Q: What does PBEsol give for EuRu2Si2 (I4/mmm)?
A: The unit-cell parameter a is 4.164 Å, the c is 9.727 Å, the crystal density is 8.079 g/cm³, the ⟨dNN⟩ is 2.530 Å and the mean bond length at the Ru site for 4-fold coordination is 2.362 Å.

Task: estimate the r²SCAN result for Mg2FeO4 (Fddd).
Answer: unit-cell parameter a 8.311 Å, b 8.311 Å and c 8.333 Å

Q: What does r²SCAN give for Cu substituting for Ni (13-fold site) in Fe3Co4Pt3Ni2 (Pm) (1 in 6)?
A: The unit-cell parameter a is 6.454 Å, the b is 2.813 Å, the c is 8.377 Å, the mean dopant–neighbour distance over the 13 closest atoms is 2.650 Å and the relative variation of the volume per atom is 0.222 %.

Task: estimate the r²SCAN result for ScZr₉In₂ (P4/mmm).
Answer: unit-cell parameter a 4.488 Å and c 13.54 Å

Task: estimate the r²SCAN result for WCr (Pm-3m).
Answer: unit-cell parameter a 3.011 Å, crystal density 14.35 g/cm³, ⟨dNN⟩ 2.607 Å and smallest interatomic separation 2.607 Å

Task: estimate the PBEsol result for the point defect S_Se (site 1 of 2) in a sheet of Sb₂Se₃ (1 of 18 replaced).
Answer: unit-cell parameter a 4.125 Å, b 12.87 Å, geometric thickness (center to center of the outermost atoms) 3.132 Å, mean dopant–neighbour distance over the 2 closest atoms 2.488 Å and per-atom area change ΔA/A0 -0.295 %

Q: What does r²SCAN give for a 2D form of MgSb₂F₈?
A: The unit-cell parameter a is 6.829 Å, the b is 9.037 Å and the geometric thickness (center to center of the outermost atoms) is 2.968 Å.

Task: estimate the r²SCAN result for pyrite-type PbO₂ (Pa-3).
Answer: unit-cell parameter a 5.367 Å

Task: estimate the HSE06 result for Se substituting for S (6-fold site) in BaMg2S3 (Immm) (1 in 27).
Answer: unit-cell parameter a 4.096 Å, b 5.210 Å, c 13.01 Å, mean dopant–neighbour distance over the 2 closest atoms 2.563 Å and relative variation of the volume per atom 0.498 %

Q: What does r²SCAN give for Ca substituting for Mg in MgCdZnO3 (C2/m) (1 in 6)?
A: The unit-cell parameter a is 13.83 Å, the b is 3.111 Å, the c is 6.299 Å, the mean dopant–neighbour distance over the 6 closest atoms is 2.323 Å and the relative variation of the volume per atom is 1.869 %.

Q: What does r²SCAN give for La₂Si₂O₇ (C2/m)?
A: The unit-cell parameter a is 7.269 Å, the b is 9.492 Å and the c is 4.772 Å.

Q: What does r²SCAN give for the point defect S_Te (site 2 of 2) in ScTe (P6₃/mmc) (dopant: S, 25%)?
A: The unit-cell parameter a is 3.978 Å, the c is 13.80 Å, the mean dopant–neighbour distance over the 6 closest atoms is 2.745 Å and the relative variation of the volume per atom is -6.984 %.

Q: What does r²SCAN give for the point defect Ga_Pt in Mg₄Pt₂PdAu (R-3m) (1 of 8 replaced)?
A: The unit-cell parameter a is 4.503 Å, the c is 22.09 Å, the mean dopant–neighbour distance over the 8 closest atoms is 2.828 Å and the relative variation of the volume per atom is 0.965 %.

Q: What does r²SCAN give for PtPdAuBi (F-43m)?
A: The unit-cell parameter a is 6.652 Å.

Task: estimate the PBEsol result for the point defect N_O (site 6 of 7) in K₃Na₃Nb₈P₅O₃₅ (R32) (1 of 35 replaced).
Answer: unit-cell parameter a 9.001 Å, c 30.44 Å, average nearest-neighbor distance at the doped site 1.607 Å and relative variation of the volume per atom 0.209 %

Task: estimate the r²SCAN result for Te substituting for Ge (site 2 of 2) in Ge (P43212) (4.17% Te).
Answer: unit-cell parameter a 6.033 Å, c 7.147 Å, mean dopant–neighbour distance over the 4 closest atoms 2.882 Å and relative variation of the volume per atom 3.481 %

Q: What does HSE06 give for IrPTe (Pbca)?
A: The unit-cell parameter a is 6.034 Å, the b is 6.059 Å, the c is 12.21 Å, the crystal density is 10.44 g/cm³, the ⟨dNN⟩ is 2.415 Å and the smallest interatomic separation is 2.369 Å.

In the lab, TiPtGe (F-43m) shows a = 5.935 Å (powder, diffraction).
Task: estimate the PBEsol result for half-Heusler TiPtGe (F-43m).
Answer: unit-cell parameter a 5.920 Å

Q: What does r²SCAN give for the point defect S_As (site 1 of 5) in In₇As₅Sb₂ (Cm) (1 of 15 replaced)?
A: The unit-cell parameter a is 7.684 Å, the b is 4.436 Å, the c is 25.18 Å, the mean dopant–neighbour distance over the 4 closest atoms is 2.711 Å and the relative variation of the volume per atom is 0.338 %.

Q: What does r²SCAN give for the point defect Nb_Ta (site 3 of 3) in Ta₆VC₇ (R-3m) (dopant: Nb, 16.7%)?
A: The unit-cell parameter a is 3.136 Å, the c is 53.45 Å, the mean dopant–neighbour distance over the 6 closest atoms is 2.231 Å and the relative variation of the volume per atom is 0.146 %.

Task: estimate the PBEsol result for the point defect Fe_Co in LaRh₂CoB (P2/m) (1 of 6 replaced).
Answer: unit-cell parameter a 4.062 Å, b 4.213 Å, c 4.213 Å, mean dopant–neighbour distance over the 2 closest atoms 2.057 Å and relative variation of the volume per atom 0.273 %

Q: What does r²SCAN give for TiMo₇ (R-3m)?
A: The unit-cell parameter a is 8.897 Å and the c is 10.93 Å.

Task: estimate the r²SCAN result for La₃Pd₂CuIn₃ (P31m).
Answer: unit-cell parameter a 7.723 Å and c 4.168 Å

Q: What does r²SCAN give for Ni substituting for Cu in La3Cu4Al4 (I-42m) (1 in 12)?
A: The unit-cell parameter a is 7.685 Å, the c is 7.689 Å, the mean dopant–neighbour distance over the 4 closest atoms is 2.452 Å and the relative variation of the volume per atom is -0.381 %.

Q: What does HSE06 give for Nb₂O₃ (R-3)?
A: The unit-cell parameter a is 8.030 Å, the c is 14.46 Å, the crystal density is 5.770 g/cm³, the ⟨dNN⟩ is 2.009 Å and the mean bond length at the Nb site for 5-fold coordination is 2.106 Å.

Q: What does PBEsol give for the point defect Au_Ru (8-fold site) in Y₃Ru₃Zn₈ (C2/m) (1 of 6 replaced)?
A: The unit-cell parameter a is 13.12 Å, the b is 8.912 Å, the c is 4.301 Å, the mean dopant–neighbour distance over the 8 closest atoms is 2.631 Å and the relative variation of the volume per atom is 1.047 %.

Task: estimate the r²SCAN result for Hf₆PtIn₂ (P-62m).
Answer: unit-cell parameter a 8.068 Å and c 3.416 Å

As measured, BaH4O2Br2 (C2/c) has a = 10.429, b = 7.195, c = 8.375 Å (297 K, neutron diffraction study, on the paper's own axes).
Q: What does HSE06 give for BaH₄O₂Br₂ (C2/c)?
A: The unit-cell parameter a is 10.56 Å, the b is 7.200 Å and the c is 8.437 Å.

Q: What does PBEsol give for Sr₂Pt₄Ga₃Bi (C222)?
A: The unit-cell parameter a is 6.303 Å, the b is 6.328 Å and the c is 10.41 Å.

Task: estimate the r²SCAN result for Sb substituting for Bi (9-fold site) in Ba7Bi3O2 (I4/mmm) (1 in 6).
Answer: unit-cell parameter a 5.372 Å, c 29.44 Å, mean dopant–neighbour distance over the 9 closest atoms 3.700 Å and relative variation of the volume per atom -0.407 %

Q: What does r²SCAN give for Ca4Sn2N (I41/amd)?
A: The unit-cell parameter a is 4.873 Å and the c is 28.96 Å.

Q: What does r²SCAN give for the point defect Sn_Sb (site 2 of 2) in Sc₄AsSb₃ (Cmmm) (1 of 12 replaced)?
A: The unit-cell parameter a is 8.203 Å, the b is 11.57 Å, the c is 4.078 Å, the mean dopant–neighbour distance over the 6 closest atoms is 2.887 Å and the relative variation of the volume per atom is 0.050 %.